Computed values

Formula, Symmetry, System, Functional, Remark, Result, experiment
O4SiSn, P2_1, "neutral O vacancy defect (site 2 of 4), vs. pure elements, 24 atoms/cell", SevenNet-0 (machine-learned potential), -, energy of formation 3.85 eV, -
Al9NbTi2, C2/m, "Hf atom occupying a Ti lattice site, on 1 of 6 sublattice sites", r²SCAN, -, average DOS within approximately ±0.4 eV of the Fermi level 0.316 states/eV per atom, -
rutile GeO2 (0 0 1) surface, -, d_slab = 7.2 Å, PBEsol+D3(BJ), doubtful: it includes the strain energy of another functional's geometry, specific surface energy 2.64 J m⁻², -
hcp Cu, P63/mmc, "(11-20) surface, 5.1 Å film", PBEsol, -, average DOS within approximately ±0.2 eV of the Fermi level 0.340 states/eV per atom, -
BiSb3Se2Te4, -, "neutral Sb antisite on the Te site (site 1 of 4) in a sheet, calculated in a cell of 20 atoms", PBE, doubtful, work function Φ 5.06 eV, -
Si, -, -, PBE, -, average volume per atom 20.5 Å³/atom, "volume 20.02 Å³/atom (298 K, diffraction)"
CdHg2SeTe2, P3m1, "neutral Se antisite on the Te site (next to 1 Cd and 3 Hg), vs. pure elements, 24 atoms/cell", r2SCAN+D3(BJ)-ATM, -, energy of formation -0.19 eV, -
epsilon-InSe, P-6m2, "ultrathin sheet, 2L", r²SCAN, -, ionization potential 5.92 eV, -
GaO3Y, R-3c, -, PBE, -, max. Γ phonon freq. (computed cell) 669.1 1/cm, -
Ge2SbScTe5, P3m1, "neutral Te vacancy defect (next to 6 Ge), calculated in a cell of 36 atoms", PBEsol0, -, calculated width of the largest electronic gap close to EF 0.905 eV; calculated HOMO-LUMO gap 0.905 eV, -
rhombohedral graphite (C), R-3m, "neutral H interstitial, under -0.75% of biaxial strain in the (0001) plane, 32-atom cell", vdW-DF-cx, doubtful, M_tot per cell 0.395 Bohr magnetons; max. atomic spin moment ms 0.047 Bohr magnetons, -
HfZrTiN3, P3m1, "Bi substituting for Ti, 1 in 4", r²SCAN, -, average DOS within approximately ±0.4 eV of the Fermi level 0.357 states/eV per atom, -
Al3As5Ga2 (11-20) surface, Cm, d_slab = 8.0 Å, r²SCAN, -, specific surface energy 0.80 J m⁻², -
Au2In3Sn, R-3m, -, PBEsol, -, average DOS within approximately ±0.4 eV of the Fermi level 0.330 states/eV per atom, -
BGaSb2, R3m, "neutral Sb vacancy defect (next to 1 B and 3 Ga), vs. pure elements, 28 atoms/cell", PBE, doubtful: it includes the strain energy of another functional's geometry, energy of formation 0.09 eV, -
ZrTaN2, C2/m, -, PBEsol, -, a 12.15 Å; unit cell dimension b 3.049 Å; c lattice constant 5.299 Å; mass density 11.27 g cm⁻³; average nearest-neighbor distance ⟨dNN⟩ 2.207 Å; conventional unit cell angle β 115.7 °, -
MoSTe3W, P3m1, "neutral W vacancy defect, calculated in a cell of 24 atoms", rev-vdW-DF2, -, "avg. 1NN radial relaxation around the defect (+ outward, − inward) 0.000 Å; largest displacement of a host atom 0.365 Å", -
In2SSe, Pm, "ultrathin sheet, layer count 1", LDA, doubtful: it includes the strain energy of another functional's geometry, formation energy -0.50 eV atom⁻¹, -
PbTl, R-3m, -, LDA, -, a 3.428 Å; c lattice constant 16.64 Å, -
Ge3Hf3N8, Imm2, "C atom occupying a N lattice site (next to 2 Ge and 2 Hf), C doping level: 12.5%", PBEsol, "doubtful: the moment doesn't fit the electron count, so bands are partly filled on this k-mesh", M_tot per cell 0.652 Bohr magnetons; max. atomic spin moment ms 0.214 Bohr magnetons, -
Bi2BrClO2, P2_1/m, "ultrathin sheet, 2L", HSE06@PBE, -, calculated bandgap 3.34 eV, -
BN, -, ultrathin sheet, PBEsol, -, in-plane ⟨Y2D⟩ 273.5 N/m, -
layered CoLiO2 (11-20) surface, -, d_slab = 7.1 Å, CHGNet 0.3.0 (machine-learned potential), -, specific surface energy 0.79 J m⁻², -
F4GaRb (1 0 0) surface, I-4m2, d_slab = 7.4 Å, PBE, doubtful: it includes the strain energy of another functional's geometry, specific surface energy 0.05 J m⁻², -
In3PSb2, Imm2, "(010) surface, 20.1 Å film", PBE+D3(BJ), doubtful: it includes the strain energy of another functional's geometry, specific surface energy 0.54 J m⁻², -
NaAsF6, Fm-3m, "(001) surface, 12.1 Å film", HSE06, -, ionization potential 11.52 eV, -
δ-NbNi3 (1 0 0) surface, -, d_slab = 8.5 Å, r²SCAN, -, average DOS within approximately ±0.2 eV of the Fermi level 0.706 states/eV per atom, -
Pd, -, "(001)-oriented slab, thickness: approx. 10 Å", PBE, -, average DOS within approximately ±0.2 eV of the Fermi level 2.185 states/eV per atom, -
FeNbO4, F222, -, r²SCAN, -, max. atomic spin moment ms 3.831 Bohr magnetons, -
CsCl-type AlRu (1 1 0) surface, -, d_slab = 10.5 Å, revPBE, -, average DOS within approximately ±0.2 eV of the Fermi level 0.909 states/eV per atom, -
GaH3, Fd-3m, -, PBEsol, -, formation energy 0.20 eV atom⁻¹, -
AlBiNiPd (1 0 0) surface, Pmn2_1, d_slab = 12.5 Å, PBE, -, average nearest-neighbor distance ⟨dNN⟩ 2.543 Å; distance between the top and bottom atomic planes of the slab 10.80 Å; smallest interatomic separation 2.398 Å, -